Calculated properties

B2 ruthenium monoaluminide [Pm-3m, #221], +0.75% biaxial strain in the (110) plane
functional: r²SCAN+SOC
computed energy gap: 0.00 eV
observed: unstrained RuAl (Pm-3m): band gap = 0 eV (metallic, no gap)

triclinic In<sub>2</sub>P<sub>2</sub>S<sub>2</sub>Te<sub>5</sub>Se [P1, #1]
functional: PBEsol
remark: without LO-TO splitting
highest phonon wavenumber at q = 0 (without LO–TO splitting): 505 cm^-1

trigonal Pb<sub>6</sub>SSe<sub>4</sub>Te [P3m1, #156]
functional: LDA
volume per atom: 27.4 Å^3/atom

rhombohedral Ba<sub>4</sub>MgTe<sub>5</sub> [R-3m, #166]
functional: DSH
computed E<sub>g</sub> (direct): 3.033 eV

FeSi [Pm-3m], at 12 GPa
functional: TM
volume per atom: 9.8 Å^3/atom

monoclinic SrBiBS<sub>4</sub> [C2/m, #12], +2.4% biaxial strain in the (100) plane
functional: MACE-MPA-0 (machine-learned potential)
volume per atom: 24.8 Å^3/atom

tetragonal Ti<sub>2</sub>Au<sub>3</sub> [P4/nmm, #129]
functional: MACE-MPA-0 (machine-learned potential)
wavenumber of the lowest-lying optical phonon at the Brillouin zone centre (negative if imaginary): 49.72 cm^-1

hexagonal K<sub>4</sub>Na<sub>2</sub>AsP [P-6m2, #187]
functional: BEEF-vdW
computed energy gap: 0.21 eV

orthorhombic Ba<sub>2</sub>SnGe [Amm2, #38], +2.25% biaxial strain in the (001) plane, other dimensions held
functional: r2SCAN
wavenumber of the lowest-lying optical phonon at the Brillouin zone centre (negative if imaginary): 62.75 cm^-1

WRh7 [Fm-3m]
functional: PBEsol
resistivity ρ at 300 K: 7.9 uOhm cm

trigonal Er<sub>3</sub>Sb<sub>2</sub>Te [P-3m1, #164]
functional: PBEsol
heat of formation: -1.27 eV atom⁻¹

hexagonal VIrCo [P6<sub>3</sub>/mmc, #194], -1.5% biaxial strain in the (0001) plane
functional: r2SCAN
remark: without LO-TO splitting
highest phonon wavenumber at q = 0 (without LO–TO splitting): 322 cm^-1

rhombohedral vanadium(IV) selenide (VSe<sub>2</sub>) [R3m, #160], at 3 GPa
functional: rVV10
remark: without LO-TO splitting
highest phonon wavenumber at q = 0 (without LO–TO splitting): 325 cm^-1

monoclinic germanium monoarsenide (GeAs) [C2/m, #12]
functional: LDA
near-Fermi-level density of states (DOS, window half-width ≈ 0.4 eV): 0.084 states/eV per atom

tetragonal Cd<sub>2</sub>SPo [I-42d, #122]
functional: r2SCAN
electron effective mass m*: 0.05 m₀

Cd2Hg3STe4 [R3m]
functional: PET-MAD-S 1.6+D3(BJ) (machine-learned potential)
c<sub>44</sub>: 7.17 GPa
Poisson's ratio ν<sub>H</sub> in the Hill approximation: 0.393
polycrystalline P-wave velocity: 2.863 km/s
polycrystalline shear wave velocity: 1.203 km/s
θ<sub>D</sub> from elastic constants: 126.6 K

LiZn2GaS4 [I-42m]
functional: SevenNet-0 (machine-learned potential)
volume per atom: 20.2 Å^3/atom

rhombohedral CaMgTl<sub>2</sub>Cl<sub>6</sub> [R-3, #148]
functional: MACE-MPA-0 (machine-learned potential)
volume per atom: 28.0 Å^3/atom

triclinic ZnInGaSe<sub>2</sub>STe [P1, #1]
functional: PET-OMAD-S+D3(BJ) (machine-learned potential)
polycrystalline shear wave velocity: 2.034 km/s
θ<sub>D</sub> from elastic constants: 231.1 K

Co4PtNi [P6/mmm], at 12 GPa
functional: HSE06
volume per atom: 11.4 Å^3/atom

rhombohedral Mg<sub>2</sub>Pt<sub>3</sub>As [R-3m, #166]
functional: HSE06
volume per atom: 16.7 Å^3/atom

rhombohedral ScGaZnO<sub>4</sub> [R3m, #160], +1.5% biaxial strain in the (0001) plane
functional: rVV10
strain energy per atom: 4.098 meV per atom
mean biaxial stress (tension positive): 3.911 GPa

orthorhombic calcium dioxide (CaO<sub>2</sub>) [Cmcm, #63]
functional: DD-r²SCANH
computed E<sub>g</sub> (direct): 7.204 eV

trigonal CaMgPd<sub>2</sub>Ge<sub>2</sub> [P-3m1, #164]
functional: MS2
heat of formation: -0.67 eV atom⁻¹

tetragonal Nb<sub>2</sub>Mn [I4/mmm, #139]
functional: PBEsol
volume per atom: 15.2 Å^3/atom

cubic MgInGa<sub>4</sub>S<sub>8</sub> [F-43m, #216], -3% uniaxial strain along [111]
functional: HSE06
volume per atom: 19.8 Å^3/atom

tetragonal In<sub>2</sub>Ga<sub>2</sub>BAs<sub>5</sub> [I-4m2, #119], +1.5% uniaxial strain along [110]
functional: PBEsol
wavenumber of the lowest-lying optical phonon at the Brillouin zone centre (negative if imaginary): 43.33 cm^-1

monoclinic TaMo<sub>5</sub> [P2/m, #10], +1% uniaxial strain along [100]
functional: CHGNet 0.3.0 (machine-learned potential)
strain energy per atom: 0.454 meV per atom
uniaxial stress (+ tensile, − compressive): 0.896 GPa

YPdGa2 [R-3m]
functional: r2SCAN
near-Fermi-level density of states (DOS, window half-width ≈ 0.2 eV): 0.416 states/eV per atom
mean carrier speed at the Fermi energy: 5.957 10⁵ m/s
direction-averaged Drude plasma frequency: 4.772 eV
basal-plane Drude plasma energy ħω_p: 5.438 eV
intraband plasma energy for polarisation parallel to the c axis: 3.030 eV
⟨ρλ⟩ (orientational average): 15.24 10⁻¹⁶ Ω m²

tetragonal Hf<sub>2</sub>PdPt<sub>3</sub> [P4mm, #99]
functional: AM05
computed energy gap: 0.00 eV

Hf2ZrTiO8 [Cmm2]
functional: CHGNet 0.3.0 (machine-learned potential)
volume per atom: 12.3 Å^3/atom

zinc blende magnesium telluride
functional: HSE06
lattice parameter a: 6.463 Å
mass per unit volume: 3.737 g/cm^3
average nearest-neighbor distance ⟨d<sub>NN</sub>⟩: 2.799 Å
observed: a = 6.42 Å (zincblende); MgTe (wurtzite, P63mc): density = 3.85 g/cm³